lanthanum triiodide (P6_3/m, #176) by revPBE+D3 → wavenumber of the lowest-lying optical phonon at the Brillouin zone centre (negative if imaginary) 54.57 1/cm
ordered ZnS0.4Se0.4Te0.2 (I-4m2, #119), +2% uniaxial strain along [001] by GGA-PBEsol → cell volume per atom 22.2 Å^3/atom
lead tetrafluoride (I4/mmm, #139), at 2 GPa by HSE06@PBE → theoretical band gap 3.75 eV
ordered In0.5Ga1.5O3 (R3, #146), +2.4% uniaxial strain along [0001] by GLLB-SC → theoretical lowest direct band-gap energy E_dir 3.724 eV; vs observed: In0.5Ga1.5O3 (alloy, monoclinic beta-Ga2O3 type (dominant), C2/m): band gap 4.55 eV (film)